[HSE06+D3(BJ)] rhombohedral Ag2TeCl6 in #148 (remark: without LO-TO splitting): top zone-centre optical mode = 293 cm^-1
[HISS+SOC] Zn2SnTe3Se in Cm: calculated band gap = 0.7 eV
[HSE06] ZrTiPt2Si2 in P-4m2: calculated Eg (direct) = 1.814 eV
[vdW-DF-cx] cubic GaKH4 in #216: average volume per atom = 16 Å³ per atom; vs experiment: GaKH4 (Pnma): volume 15.26 Å³/atom (diffraction)
[MACE-MPA-0 (machine-learned potential)] orthorhombic BaO3 in #41, at 10 GPa (remark: doubtful: it relaxed to a cell whose proportions differ from the given one's by over 8%): frequency of the lowest Γ-point optical mode (negative values denote imaginary frequencies) = -32.10 cm^-1
[HISS] tetragonal AlPd2Pt in #140: calculated band gap = 0.0 eV
[r2SCAN] AgAuAl2O4 in P-6m2, at 2.5 GPa: a = 2.875 Å, lattice constant c = 12.21 Å, ρ_calc = 8.037 g cm⁻³, nearest-neighbor distance averaged over all atoms = 1.959 Å, minimum first-shell coordination distance d_min of Al = 1.909 Å, maximum first-shell bond length around aluminum = 1.913 Å
[PET-MAD-S 1.6 (machine-learned potential)] rhombohedral Zn2SeTe in #166 (remark: without LO-TO splitting): top zone-centre optical mode = 166 cm^-1
[PBEsol] Ru3Cu2Ag in P3m1: net spin moment = 0.0 μB per atom
[SOGGA11] hexagonal GaZnHf4C2 in #187: electronic density of states near the Fermi level (within about 0.2 eV) = 0.457 states/eV per atom
[SevenNet-l3i5 (machine-learned potential)] AgNiGaAl in P4mm: elastic stiffness constant C11 = 152.5 GPa, elastic stiffness constant C12 = 109.7 GPa, elastic stiffness constant C13 = 99.13 GPa, elastic stiffness constant C33 = 124.1 GPa, elastic stiffness constant C44 = -12.29 GPa
[PBEsol] tetragonal NiRhMo2 in #139: average volume per atom = 14 Å³ per atom
[r2SCAN] NiBiSe in Pmn21: average volume per atom = 21 Å³ per atom
[r2SCAN] wakefieldite (VYO4): shear modulus (VRH average) = 53.34 GPa, VRH-averaged elastic modulus E = 142.1 GPa, elastic stiffness constant C11 = 254.7 GPa, elastic stiffness constant C12 = 50.66 GPa, elastic stiffness constant C13 = 88.79 GPa, elastic stiffness constant C33 = 318.9 GPa; vs experiment: Young's modulus 133 GPa, C11 244.5 GPa (zircon, 300 K, ultrasonic), C12 48.9 GPa, C13 81.2 GPa, C33 313.7 GPa (zircon, 300 K, ultrasonic)
[OFR2] cubic Mo7Ge in #200: electronic density of states near the Fermi level (within about 0.2 eV) = 0.791 states/eV per atom
[MS0] chalcopyrite AgGaS2 in I-42d, -3% biaxial strain in the (001) plane: E(ε) − E(0) = 7.922 meV/atom, average in-plane stress (σxx + σyy)/2 (tensile > 0) = -1.961 GPa
[r²SCANh] Li2AlH5 in P4/mmm: calculated Eg (direct) = 3.261 eV
[rVV10] TiWS2Te2 in P3m1: calculated band gap = 0.0 eV
[rVV10] orthorhombic Mo3WTa2 in #38: electronic density of states near the Fermi level (within about 0.2 eV) = 0.506 states/eV per atom
[PBEsol] Ta10AgAu in C2/m: B0 = 207 GPa
[PBEsol] orthorhombic PtTa5 in #65: average volume per atom = 17 Å³ per atom
[PBEsol] monoclinic Mo2WTaC4 in #10: average volume per atom = 10 Å³ per atom
[r2SCAN] Pt2Mo-type MoNi2 in Immm, -1.5% biaxial strain in the (001) plane (remark: without LO-TO splitting): top zone-centre optical mode = 272 cm^-1
[PET-OMat-S (machine-learned potential)] tetragonal ScLaO2Te in #107 (remark: doubtful: the cell is unstable against strain in DFT): elastic stiffness constant C11 = 165.6 GPa, elastic stiffness constant C12 = 34.13 GPa, elastic stiffness constant C13 = 36.25 GPa, elastic stiffness constant C33 = 163.5 GPa, elastic stiffness constant C44 = -1.74 GPa